DFT results

With GGA-PBEsol, we obtain for InAl4Sb4As (No. 82) an average volume per atom of 28.8 A^3/atom.

Calculations on TiN (No. 187) with LDA yield an average volume per atom of 9.3 A^3/atom. Experimentally, TiN (Fm-3m) has a volume of 9.51 Å³/atom (diffraction).

With SevenNet-0 (machine-learned potential), we obtain for BaHOI (P63mc) an average volume per atom of 27.4 A^3/atom.

With r²SCAN, we obtain for Zr3NbCN2 (No. 44) an average volume per atom of 13.7 A^3/atom.